We ran AM05 on Ga2Ni4TiY in P-6m2 and found that its electronic density of states near the Fermi level (within about 0.2 eV) is 0.746 states/eV per atom.
We ran TASK on B20 NiSi in P213 (-1.2% uniaxial strain along [111]) and found that its electronic density of states near the Fermi level (within about 0.2 eV) is 0.285 states/eV per atom.
As measured, unstrained NiSi2 (Fm-3m) has a plasma energy of 4.6 eV. When CaF2-type NiSi2 (-2.25% biaxial strain in the (110) plane) is calculated with optB86b-vdW, the electronic density of states near the Fermi level (within about 0.2 eV) is 0.299 states/eV per atom, the mean magnitude of the group velocity on the Fermi surface is 6.549 10⁵ m/s, the ħω_p (directional average) is 5.685 eV, the directionally averaged resistivity–mean free path product is 12.25 10⁻¹⁶ Ω m², the strain energy per atom is 9.515 meV/atom and the average in-plane stress (tensile positive) is -5.239 GPa.
When MgSe2 in I4/mcm is calculated with PBEsol, the electronic density of states near the Fermi level (within about 0.2 eV) is 0.139 states/eV per atom.
We ran PBEsol on ZrPtNi4 in F-43m (at 5 GPa) and found that its electronic density of states near the Fermi level (within about 0.2 eV) is 1.032 states/eV per atom.
We ran HSE06 on Zn2Pd2SrBa in P-3m1 (remark: doubtful) and found that its electronic density of states near the Fermi level (within about 0.2 eV) is 0.314 states/eV per atom.
We ran WC on AuNi4Lu in F-43m and found that its electronic density of states near the Fermi level (within about 0.2 eV) is 1.106 states/eV per atom.
When WC-type NbN is calculated with r²SCAN, the electronic density of states near the Fermi level (within about 0.2 eV) is 0.089 states/eV per atom.
We ran OFR2 on ZrTe in P-6m2 (+0.75% uniaxial strain along [11-20]) and found that its electronic density of states near the Fermi level (within about 0.2 eV) is 0.154 states/eV per atom, its mean magnitude of the group velocity on the Fermi surface is 2.614 10⁵ m/s, its strain energy per atom is 0.371 meV/atom and its σ (uniaxial, tension positive) is 0.689 GPa.
We ran PBEsol on Ti6N in P-31m (+1% biaxial strain in the (0001) plane) and found that its electronic density of states near the Fermi level (within about 0.2 eV) is 0.900 states/eV per atom, its strain energy per atom is 2.446 meV/atom and its average in-plane stress (tensile positive) is 2.548 GPa.
We ran SCAN on Cu2PtTi in I4/mmm and found that its electronic density of states near the Fermi level (within about 0.2 eV) is 0.610 states/eV per atom and its mean magnitude of the group velocity on the Fermi surface is 3.443 10⁵ m/s.
When BiPbPtO6 in P312 is calculated with optB88-vdW, the electronic density of states near the Fermi level (within about 0.2 eV) is 0.374 states/eV per atom.
We ran HSE06 on TiW3C4 in P-6m2 and found that its electronic density of states near the Fermi level (within about 0.2 eV) is 0.243 states/eV per atom, its spin polarisation near the Fermi level is 35.50 % and its highest spin magnetic moment among all atomic sites is 0.355 μB.
We ran LDA on B2 CoSi (-0.75% biaxial strain in the (001) plane) and found that its electronic density of states near the Fermi level (within about 0.2 eV) is 0.997 states/eV per atom, its mean magnitude of the group velocity on the Fermi surface is 2.587 10⁵ m/s, its spin polarisation near the Fermi level is -31.99 % and its highest spin magnetic moment among all atomic sites is 0.253 μB.
When PtTaHfSe6 in P3m1 is calculated with rVV10, the electronic density of states near the Fermi level (within about 0.2 eV) is 0.310 states/eV per atom.
We ran LAK on GaZr2 in I4/mcm and found that its electronic density of states near the Fermi level (within about 0.2 eV) is 0.891 states/eV per atom.